Simulation summary

Within HSE06, SnGa2ZnP4 (P-42m, No. 111) is found to have a calculated bandgap of 1.54 eV.
AgO (P42/mmc, No. 131) was studied in HSE06, where its calculated bandgap equals 0.00 eV. Measurements on AgO (P21/c) find a band gap of 1.1 eV (upper end of a quoted experimental range).
Within HSE06, In2AsP (P-4m2) is found to have a calculated bandgap of 0.83 eV.
Within HSE06, LiGaGe2As4 (I-42m) is found to have a calculated bandgap of 0.47 eV.